We ran SevenNet-l3i5 (machine-learned potential) on PbCdSeTe (Amm2, #38) and found that its formation energy is -0.40 eV per atom.
We ran DFT (PBE) on copper thiochromite (C2/m, #12) (remark: not the ground state) and found that its magnetic moment is 0.35 μB per atom. In experiments on CuCr2S4 (Fd-3m), the saturation moment per atom is 0.6571 μB (polycrystal, 4.2 K, pendulum magnetometer).
We ran DFT (PBE) on rhombohedral AlLaO3 (R-3c) and found that its calculated band gap is 3.96 eV. In the lab, it shows a band gap of 5.6 eV (perovskite).
We ran CHGNet 0.3.0 (machine-learned potential) on fluorite-type cobalt disilicide (under uniaxial strain of +1.2% in the [111] direction) and found that its energy relative to the unstrained cell is 0.483 meV/atom and its uniaxial stress, positive in tension is 1.207 GPa.